Calculated properties

PET-OMat-S+D3(BJ) (machine-learned potential) run on WMo3S8 (Imm2), -1.5% biaxial strain in the (010) plane finished: volume = 17.1 Å^3/atom
GFN1-xTB (tight binding) run on SnMo3S8 (P-6m2) (remark: doubtful: it relaxed to a cell whose proportions differ from the given one's by over 8%) finished: compression modulus = 63 GPa
EAM (force field) run on A15 Ta3Au, +1.5% equibiaxial strain in (110) finished: volume = 19.2 Å^3/atom; vs experiment: unstrained Ta3Au (Pm-3n): volume 17.78 Å³/atom (diffraction)
PBE0 run on PbBi2TiO6 (No. 146), (0001) plane strained biaxially by +2%, remaining dimensions unchanged (remark: doubtful: the k-points may have missed a band edge, or a crossing of bands) finished: computed minimum direct band gap = 4.166 eV
PBEsol run on TaNiAl2 (I4/mmm), at 4.5 GPa finished: electronic DOS in a window of about ±0.2 eV centered on the Fermi energy = 0.774 states/eV per atom, mean carrier speed at the Fermi energy = 2.781 10⁵ m/s
r²SCAN run on LiPd (No. 187) finished: electronic DOS in a window of about ±0.2 eV centered on the Fermi energy = 0.295 states/eV per atom, mean carrier speed at the Fermi energy = 7.958 10⁵ m/s
PET-OMat-S+D3(BJ) (machine-learned potential) run on HfSnS2Se2 (No. 10), -1.5% equibiaxial strain in (100) (remark: without LO-TO splitting) finished: highest-frequency Γ mode without LO–TO splitting = 317 cm⁻¹
LDA run on zinc-blende AlP (F-43m), -4.5% uniaxial strain along [110] finished: volume = 19.5 Å^3/atom
PBE run on BaTiO3 (No. 38), ε_[010] = +1%, uniaxial (remark: without LO-TO splitting) finished: highest-frequency Γ mode without LO–TO splitting = 558 cm⁻¹; vs experiment: unstrained BaTiO3 (Amm2): highest zone-centre phonon 532 cm⁻¹ (Raman scattering)
PBE run on Nb3WO8 (No. 71), ε_[010] = -0.5%, uniaxial finished: electronic DOS in a window of about ±0.4 eV centered on the Fermi energy = 0.455 states/eV per atom
HSE06@PBE run on 2H-MoTe2 (P63/mmc), +4.5% biaxial strain in the (0001) plane finished: computed bandgap = 0.71 eV; vs experiment: unstrained MoTe2 (2H, P63/mmc): band gap 1.0 eV
PBE run on InGa3As2Sb2 (No. 35), -1% equibiaxial strain in (001) finished: cell parameter a = 8.510 Å, cell length b = 8.550 Å, unit-cell parameter c = 6.163 Å, crystallographic density D_x = 5.313 g/cc, mean nearest-neighbor separation = 2.585 Å, minimum first-shell coordination distance d_min of In = 2.663 Å
PBEsol run on pyrite-type RuS2 finished: orientationally averaged effective hole mass (harmonic average) = 0.901 m₀
PBEsol run on Sn2GePb5 (No. 25), +1% equibiaxial strain in (001) finished: electronic DOS in a window of about ±0.2 eV centered on the Fermi energy = 0.217 states/eV per atom, elastic strain energy = 0.842 meV/atom, average in-plane normal stress (+ tensile, − compressive) = 0.372 GPa
PBE run on Co8Si3Ge (No. 6), +0.5% equibiaxial strain in (001) finished: longest Ge–X distance (X = first-shell neighbor) = 2.622 Å, strain component in the direction normal to (001) = -0.420 %
PBE run on Ga2Al5As7 (No. 5), C2-ordered, unlike-pair fraction 48% (remark: doubtful: it includes the strain energy of another functional's geometry) finished: ΔH_f = -0.46 eV per atom
PBE run on GaAl3PAs3 (Cm), +0.8% uniaxial strain along [010] finished: cell parameter a = 13.30 Å, cell length b = 4.050 Å, unit-cell parameter c = 6.934 Å, crystallographic density D_x = 3.672 g/cc, mean nearest-neighbor separation = 2.436 Å, minimum first-shell coordination distance d_min of P = 2.393 Å
GW (G0W0 from PBE) run on HfZrO4 (No. 115), (001) plane strained biaxially by -3%, remaining dimensions unchanged finished: computed minimum direct band gap = 6.118 eV
PBEsol run on CaMg2PBi (No. 156) finished: ΔH_f = -0.71 eV per atom
PBE+D3(BJ) run on WMo3Te8 (Pm), +1% uniaxial strain along [010] finished: electronic DOS in a window of about ±0.4 eV centered on the Fermi energy = 0.347 states/eV per atom, elastic strain energy = 0.728 meV/atom, σ_uniaxial (tensile > 0) = 1.060 GPa
WC run on HfZrNb2O8 (No. 12) (remark: doubtful) finished: electronic DOS in a window of about ±0.4 eV centered on the Fermi energy = 0.484 states/eV per atom
PBEsol run on CrFeCoSi (No. 216), under 20 GPa pressure finished: electronic DOS in a window of about ±0.2 eV centered on the Fermi energy = 0.909 states/eV per atom, mean carrier speed at the Fermi energy = 1.705 10⁵ m/s, degree of spin polarisation around E_F = -0.15 %, highest spin moment of any atom = 2.021 μB
PBEsol run on PbHg3Se2Te2 (No. 8) finished: volume = 33.1 Å^3/atom
PBE run on Sc2ZnSe4 spinel finished: volume = 24.2 Å^3/atom